DFT results

When La2O3 (Pnma) is calculated with PBE, the energy difference ΔE with respect to the Ia-3 phase is 105.3 meV per atom.
We ran PBE+D3(BJ) on MoSSe (P63mc) and found that its Voigt–Reuss–Hill shear modulus is 44.30 GPa, its polycrystalline Young's modulus (Hill) is 106.6 GPa, its C11 is 208.3 GPa, its C12 is 47.31 GPa and its C13 is 12.55 GPa.
When Ga3As2Sb (P3m1) is calculated with LDA, the Voigt–Reuss–Hill shear modulus is 38.59 GPa, the polycrystalline Young's modulus (Hill) is 96.82 GPa, the C11 is 121.1 GPa, the C12 is 41.88 GPa, the C13 is 32.46 GPa and the C33 is 135.2 GPa.
When AsVSe2Te2 (P2/m) is calculated with PBE+D3(BJ), the net spin moment is 0.0 μB/atom.
When the Ca-Ni-Ga compound CaNi$_2$Ga$_9$ (P6/mmm, #191) is calculated with PBE, the maximum local spin moment is 0.000 μ_B.
When ordered Ge$_{0.25}$Sn$_{0.75}$O (P4mm, #99) is calculated with vdW-DF-cx, the effective mass of electrons is 0.29 m0.
We ran AM05 on ordered GaP$_{0.8}$As$_{0.2}$ (R3m, #160) and found that its mean atomic volume is 21 A^3/atom.
When the Mn-Ga compound Mn$_3$Ga (Pm-3n, #223) is calculated with r2SCAN, the density of states N(E) averaged over approximately E$_F$ ± 0.2 eV is 0.426 states/eV per atom, the spin polarisation near the Fermi level is -12.22 % and the maximum local spin moment is 3.763 μ_B. Experiment gives Mn3Ga (I4/mmm) an ordered moment of 3 μB (powder, for Mn, neutron diffraction).
When SrMgS$_2$ (strontium magnesium sulfide) (R-3m, #166) (+2% [11-20] uniaxial strain, lateral dimensions fixed) is calculated with LAK, the energy difference ΔE with respect to the unstrained lattice is 2.555 meV per atom and the σ (uniaxial, tension positive) is 1.937 GPa.
We ran PBEsol on IrNi$_3$GeSi$_3$ (Pm, #6) (ε$_{biax}$ = -1.5% in the (001) plane) and found that its mean atomic volume is 13 A^3/atom.
We ran PET-MAD-S 1.6 (machine-learned potential) on Tl4ClBr3 (Cmmm) and found that its mean atomic volume is 31 A^3/atom.
When the Ag-Al-Sn compound AgAlSn (I4mm, #107) is calculated with MACE-MPA-0 (machine-learned potential), the frequency of the lowest Γ-point optical mode (negative values denote imaginary frequencies) is -33.17 cm^-1.
When ScInO3 (R3c) (+1.2% biaxial strain in the (0001) plane) is calculated with PBEsol, the out-of-plane strain ε$_⊥$ for the (0001) orientation is -1.219 %.
We ran PBEsol on ordered In$_{1.5}$Ga$_{0.5}$O$_3$ (R-3, #148) (ordered R-3 structure with 12% unlike-atom pairs) and found that its mean atomic volume is 12 A^3/atom.
When NaBiO$_2$ (sodium bismuth oxide) (C2/c, #15) is calculated with HSE06@PBE, the computed band gap is 2.0 eV.
We ran WC on a free-standing 2D crystal of Sn$_2$CO$_2$ (under an in-plane biaxial strain of +3%) and found that its frequency of the lowest Γ-point optical mode (negative values denote imaginary frequencies) is 112.5 cm^-1.
We ran PBEsol+D3(BJ) on LiCuCl2 (P4/mmm) (remark: doubtful) and found that its effective mass of electrons is 0.29 m0.
When the Pt-Ni compound PtNi (Pmmn, #59) is calculated with PBE, the density of states N(E) averaged over approximately E$_F$ ± 0.2 eV is 1.444 states/eV per atom, the spin polarisation near the Fermi level is -62.35 % and the maximum local spin moment is 0.792 μ_B. In the lab, Ni0.5Pt0.5 (alloy, Fm-3m) shows an ordered moment of 0.28 μB (for Ni, magnetic diffuse neutron scattering).
When ordered K$_{0.5}$Li$_{0.5}$Se (P6$_3$/mmc, #194) is calculated with PBEsol, the mean atomic volume is 26 A^3/atom.
When beta-Si3N4 (P63/m) (+1% biaxial strain in the (10-10) plane) is calculated with PW91, the effective mass of electrons is 0.49 m0. In the lab, Si3N4 (amorphous) shows an electron mass of 0.5 m_e (film, approximate value).
When a free-standing 2D crystal of WSe$_2$ (tungsten selenide) is calculated with r2SCAN, the average in-plane Young's modulus of the sheet is 124.0 N/m.
We ran optB88-vdW on WMoS$_2$Se$_2$ (P-6m2, #187) and found that its Voigt–Reuss–Hill shear modulus is 34.31 GPa, its polycrystalline Young's modulus (Hill) is 84.42 GPa, its C11 is 197.3 GPa, its C12 is 47.45 GPa and its C13 is 11.36 GPa.
When Cs$_3$YBr$_6$ (cesium yttrium bromide) (Fm-3m, #225) is calculated with LDA, the mean atomic volume is 42 A^3/atom.
When ordered Sn$_{0.2}$Si$_{0.8}$C (P3m1, #156) is calculated with rSCAN, the effective mass of electrons is 0.41 m0.
When T2-V$_5$B$_2$Si (uniaxial [001] strain of -2%) is calculated with r2SCAN, the average Poisson strain is 0.412 %.
When BeZn$_3$S$_4$ (beryllium zinc sulfide) (P3m1, #156) is calculated with r2SCAN, the effective mass of electrons is 0.23 m0.
When HfMo$_3$N$_4$ (hafnium molybdenum nitride) (P-3m1, #164) (-4.5% equibiaxial strain in (0001), other strain components zero) is calculated with PET-OMAD-S (machine-learned potential), the energy difference ΔE with respect to the unstrained lattice is 100.0 meV per atom and the average in-plane stress (tensile positive) is -39.08 GPa.
We ran LDA on 1T-PtSe$_2$ (ε$_{biax}$ = +2% in the (0001) plane) and found that its density of states N(E) averaged over approximately E$_F$ ± 0.2 eV is 0.248 states/eV per atom, its energy difference ΔE with respect to the unstrained lattice is 9.965 meV per atom and its average in-plane stress (tensile positive) is 4.110 GPa.
We ran PBEsol on Co$_2$Ni$_2$SnGe (cobalt nickel tin germanide) (P3m1, #156) and found that its density of states N(E) averaged over approximately E$_F$ ± 0.2 eV is 0.884 states/eV per atom, its spin polarisation near the Fermi level is -7.07 % and its maximum local spin moment is 0.128 μ_B.
We ran PBEsol on TaTiSi$_2$ (tantalum titanium silicide) (Cmmm, #65) (ε$_{biax}$ = -1% in the (001) plane) and found that its density of states N(E) averaged over approximately E$_F$ ± 0.2 eV is 0.536 states/eV per atom, its energy difference ΔE with respect to the unstrained lattice is 2.102 meV per atom and its average in-plane stress (tensile positive) is -2.034 GPa.
When Ti$_2$TaHfSi$_4$ (titanium tantalum hafnium silicide) (Pmmm, #47) (ε$_{biax}$ = +1% in the (001) plane) is calculated with PET-MAD-S 1.6 (machine-learned potential), the energy difference ΔE with respect to the unstrained lattice is 1.764 meV per atom and the average in-plane stress (tensile positive) is 1.819 GPa.
We ran LDA on ZrTaTe4 (P-3m1) and found that its mean atomic volume is 26 A^3/atom.